Calculated properties

According to HSE06 hybrid DFT, a Sr_{Ba} center in tetragonal barium titanate (substituted fraction x = 1/8) has a calculated maximum gap around the Fermi energy of 3.317 eV and a calculated HOMO-LUMO gap of 3.317 eV. Experimentally, BaTiO3 (P4mm) has a band gap of 3.2 eV (undoped).

According to r2SCAN50, tetragonal YScAs₂O₈ [I4̄m2, tetragonal] has a calculated maximum gap around the Fermi energy of 9.731 eV and a calculated HOMO-LUMO gap of 9.731 eV.

According to r2SCAN meta-GGA, orthorhombic Cu₂SiTe₃ [Fdd2, orthorhombic] has a calculated maximum gap around the Fermi energy of 0.278 eV and a calculated HOMO-LUMO gap of 0.278 eV.

At the HSE06 hybrid DFT level, orthorhombic Pb₃SnSSe₃ [Pmm2, orthorhombic] shows a calculated maximum gap around the Fermi energy of 0.392 eV and a calculated HOMO-LUMO gap of 0.392 eV.

At the r2SCAN meta-GGA level, a neutral Cd vacancy in cubic CsCdCl3 [Pm-3m] (40-atom cell) (remark: doubtful: the moment doesn't fit the electron count, so bands are partly filled on this k-mesh) shows a calculated maximum gap around the Fermi energy of 3.067 eV and a calculated HOMO-LUMO gap of 0.000 eV. Experiment gives undoped CsCdCl3 (P63/mmc) an optical gap of 4.75 eV (optical absorption).

At the GGA-PBEsol level, a Ga_{Be} center in tetragonal BeZn₃Se₄ [I4̄2m, tetragonal] (substituted fraction x = 1/4) shows a calculated maximum gap around the Fermi energy of 1.397 eV and a calculated HOMO-LUMO gap of 0.000 eV.

At the HSEsol level, a neutral Oᵢ center in monoclinic Ga₄Al₃P₄As₃ [Cm, monoclinic] (42-atom supercell) shows a calculated maximum gap around the Fermi energy of 2.087 eV and a calculated HOMO-LUMO gap of 2.087 eV.

At the HSE03 level, rhombohedral HgZn₃Se₂Te₂ [R3m, rhombohedral] shows a calculated maximum gap around the Fermi energy of 0.305 eV and a calculated HOMO-LUMO gap of 0.305 eV.

At the r2SCAN+D3(BJ) level, a P_{O} center (1-fold site) in orthorhombic selenium dioxide [P2₁2₁2₁, orthorhombic] (substituted fraction x = 1/16) shows a calculated maximum gap around the Fermi energy of 1.376 eV and a calculated HOMO-LUMO gap of 1.376 eV.

According to HSE06 hybrid DFT, orthorhombic Cs₂MnSe₂ [Ibam, orthorhombic] (remark: not the ground state) has a calculated maximum gap around the Fermi energy of 2.708 eV, a calculated HOMO-LUMO gap of 2.708 eV and a maximum local spin moment of 4.535 μ_B.

According to GGA-PBEsol, a neutral Al vacancy in GaAl2As2Sb [Imm2] (30-atom cell) has a calculated maximum gap around the Fermi energy of 0.877 eV and a calculated HOMO-LUMO gap of 0.000 eV.

According to HSE06 hybrid DFT, Cd substituting for Sr in scheelite-type SrMoO4 [I41/a] (1 in 4) has a calculated maximum gap around the Fermi energy of 4.746 eV and a calculated HOMO-LUMO gap of 4.746 eV.